Simulation summary

With r2SCAN, we obtain for MgTaN2 [R-3m] a volume of 10.4 Å³/atom. Calculations on NiPt3Be2 [Cmcm] with r2SCAN yield a volume of 12.0 Å³/atom. With r2SCAN, we obtain for Rb2Li2HfSe4 [P42/mcm] a volume of 30.0 Å³/atom. Calculations on ordered Ge0.5Si0.5S2 [P-42c] with r2SCAN+D4 yield a volume of 21.6 Å³/atom. Calculations on Rb2WO3(TeO3) [R3m] with r2SCAN yield a volume of 16.1 Å³/atom. With r2SCAN, we obtain for Mg2RhSi [F-43m] a volume of 14.9 Å³/atom. With r2SCAN+rVV10, we obtain for Sr2PbSe3 [P-3m1] a volume of 30.0 Å³/atom. With PBEsol, we obtain for YPd3H [P63/mmc] a volume of 14.1 Å³/atom. Calculations on YPd2Be3 [Amm2] with r2SCAN yield a volume of 14.0 Å³/atom. Calculations on YbIr [Pm-3m] with r2SCAN yield a volume of 18.9 Å³/atom. Measurements on YbIr (Pm-3m) find a volume of 18.73 Å³/atom (diffraction). Calculations on Zn2GaO2(BO3) [Pbam] with r2SCAN yield a volume of 9.5 Å³/atom. With r2SCAN, we obtain for Tl2CdThSe4 [P2/m] a volume of 29.7 Å³/atom.